Calculated properties

Within LDA, Ruddlesden–Popper Li2SrNb2O7 [I4/mmm] (+1.5% uniaxial strain along [001]) is found to have a calculated band gap of 1.4 eV. monoclinic Cd2 Cl6 Zn1 [C2/m] was studied in PBE+D3(BJ), where its mean atomic volume equals 24 Å^3/atom. vacancy-ordered double perovskite Cs2HfCl6 was studied in PBEsol, where its shear modulus (VRH average) equals 7.37 GPa, its Hill Young's modulus E_H equals 18.82 GPa, its C11 equals 21.41 GPa, its C12 equals 10.38 GPa and its C44 equals 8.95 GPa. Within LDA, CrNbS4 [P-6m2] (at 8 GPa) (remark: doubtful) is found to have a mean atomic volume of 15 Å^3/atom. Within AM05, orthorhombic C1 Hf1 N3 Zr3 [Amm2] is found to have a DOS within ~0.2 eV of E_F of 0.260 states/eV per atom. Within LDA, CaF2-type CoSi2 is found to have a mean atomic volume of 12 Å^3/atom. In the lab, it shows a volume of 12.87 Å³/atom (diffraction). epsilon-Ag3Sn was studied in PBEsol, where its distance from Sn to its farthest first-shell neighbor equals 2.982 Å. Within PBE, anatase TiO2 (-0.75% uniaxial strain along [001]) (remark: without LO-TO splitting) is found to have a highest Γ-point phonon frequency of 598 cm^-1. When unstrained TiO2 (anatase, I41/amd) is measured, the highest zone-centre phonon is 639 cm⁻¹ (powder, Raman). A two-dimensional (2D) nanosheet of Ga2 S1 Se1 Te1 was studied in PBE, where its DOS within ~0.2 eV of E_F equals 0.264 states/eV per atom. rhombohedral Ca2 N1 [R-3m] was studied in vdW-DF-cx, where its DOS within ~0.2 eV of E_F equals 0.283 states/eV per atom and its average v_F equals 4.878 10⁵ m/s. rhombohedral Ga2 N1 P1 [R3m] was studied in MACE-MPA-0+D3(BJ) (machine-learned potential), where its mean atomic volume equals 16 Å^3/atom. Mo3Ni3Ge2Si [P-6] was studied in PBE, where its calculated band gap equals 0.0 eV. Within LDA, hexagonal Mo1 Re1 Se4 [P-6m2] is found to have a DOS within ~0.2 eV of E_F of 0.568 states/eV per atom and a highest spin magnetic moment among all atomic sites of 0.002 μB. tetragonal Ba2 O6 Ta1 Y1 [P4/mmm] (-2% uniaxial strain along [110]) was studied in CHGNet 0.3.0 (machine-learned potential), where its mean atomic volume equals 16 Å^3/atom. cubic SrSnO3 was studied in PBEsol (remark: without LO-TO splitting), where its highest Γ-point phonon frequency equals 691 cm^-1. Within SevenNet-l3i5 (machine-learned potential), Zr7N4O8 [P-1] is found to have a mean atomic volume of 13 Å^3/atom. monoclinic As1 Sb3 [Cm] (+1% biaxial strain in the (100) plane, other dimensions held) was studied in LDA (remark: doubtful: a control may not isolate what it is meant to, or may not be quite as described), where its DOS within ~0.2 eV of E_F equals 0.185 states/eV per atom, its average v_F equals 4.952 10⁵ m/s, its total energy per atom referenced to zero strain equals 3.045 meV per atom and its mean in-plane stress σ_∥ (positive = tensile) equals 0.990 GPa. cubic SbRb3 was studied in GW (G₀W₀@PBE), where its calculated E_g (direct) equals 1.260 eV. As measured, it has a band gap of 1.0 eV (cubic, Li3Bi type, p-type). Within PBE, orthorhombic K1 Nb1 O3 [Amm2] (-1% uniaxial strain along [100]) is found to have a distance from O to its farthest first-shell neighbor of 1.991 Å and an average transverse strain of 0.469 %. Within PET-MAD-S 1.6 (machine-learned potential), Mg5Se2Te3 [R-3m] is found to have a shear modulus (VRH average) of 35.68 GPa, a Hill Young's modulus E_H of 87.46 GPa, a C11 of 99.07 GPa, a C12 of 28.87 GPa, a C13 of 29.66 GPa and a C33 of 103.7 GPa. Within PBEsol, Ruddlesden-Popper Ba2SnO4 [I4/mmm] (+3% biaxial strain in the (001) plane) is found to have a mean atomic volume of 17 Å^3/atom. As measured, unstrained Ba2SnO4 (I4/mmm) has a volume of 16.17 Å³/atom (diffraction). Within PBEsol, TaWMoSi6 [Cm] is found to have a smallest first-neighbour distance of tungsten of 2.615 Å and a distance from W to its farthest first-shell neighbor of 2.655 Å. TaMo3S8 [Imm2] was studied in PBE+D3(BJ), where its mean atomic volume equals 18 Å^3/atom. Within r2SCAN+rVV10, 2H-WTe2 [P63/mmc] is found to have a calculated band gap of 1.0 eV. In experiments on WTe2 (1T' monolayer, Pmn21), the band gap is 0.06 eV (monolayer, film, ARPES).